Calculated properties

formula & space group & case & experiment & method & remark & result \\
\hline
ZrCuSiAs-type LaZnAsO & - & - & band gap = 1.5 eV (tetragonal ZrCuSiAs-type, quoted from earlier work) & DD-PBE0 & - & calculated band gap 1.19 eV \\
strontium vanadium bismuth oxide Sr3VBiO8 & R3m & - & - & r2SCAN meta-GGA & - & lowest optical phonon frequency at Γ (imaginary shown as negative) -171.0 1/cm; ⟨ε_∞⟩ 3.774; directionally averaged long-wavelength refractive index 1.943 \\
Be4SeTe3 & P-4m2 & - & - & r2SCAN meta-GGA & - & electron band mass 0.37 m_0 \\
Sr2AgAu3Al6 & P-6m2 & - & - & HSE06 hybrid DFT & - & longitudinal sound velocity v_l (polycrystalline) 4.481 km s⁻¹; speed of sound (shear waves, polycrystal) 2.568 km s⁻¹; θ_D from elastic constants 312.5 K \\
CaZn3S2Se2 & Amm2 & - & - & HSE06 hybrid DFT & - & E_f -1.11 eV per atom \\
yttrium nickel boride YNiB2 & Amm2 & at p = 4 GPa & - & HISS & - & volume 13.1 Å3/atom \\
HfS2 (hafnium disulfide) & Pbcn & - & - & Hartree-Fock+SOC & - & volume 23.7 Å3/atom \\
Ca4N2ClI & P-6m2 & at 8 GPa & - & MACE-MPA-0+D3(BJ) (machine-learned potential) & without LO-TO splitting & highest phonon wavenumber at q = 0 (without LO–TO splitting) 482 1/cm \\
Na5LiCl3Br3 & P1 & - & - & r2SCAN+rVV10 & - & E_mix (ref. Li2ClBr and Na2ClBr, both P-4m2) 2.756 meV/atom \\
Ge3As4 & P-43m & cell parameters taken from Sn3As4 & - & r2SCAN meta-GGA & - & mean NN distance 2.588 Å; ⟨d_NN⟩ (Ge site, 4-fold coordination) 2.588 Å \\
Ir3Rh intermetallic & P4/mmm & - & - & BEEF-vdW & - & volume 14.5 Å3/atom \\
scandium manganese silicide ScMn2Si2 & I4/mmm & - & - & MVS & - & calculated band gap 0.00 eV \\
HfSnSe3S & Cm & - & - & r2SCAN+D3(BJ) & - & mean S–neighbor distance (3 nearest neighbors) 2.572 Å; mean Se–neighbor distance (3 nearest neighbors) 2.682 Å \\
strontium silver fluoride SrAg6F8 & R-3 & [1-100] axis strained uniaxially by -1.5% & - & DFT (PBEsol) & - & lowest optical phonon frequency at Γ (imaginary shown as negative) 37.34 1/cm \\
Ti3Mo3Ge2Si & P-62m & [0001] axis strained uniaxially by +2% & - & DFT (PBEsol) & - & DOS near E_F (about ±0.2 eV) 0.906 states/eV per atom; strain energy E_s 3.879 meV/atom; uniaxial stress (+ tensile, − compressive) 3.908 GPa \\
Cu4SiGeSe6 & Cm & - & - & r2SCAN meta-GGA & - & volume 21.2 Å3/atom \\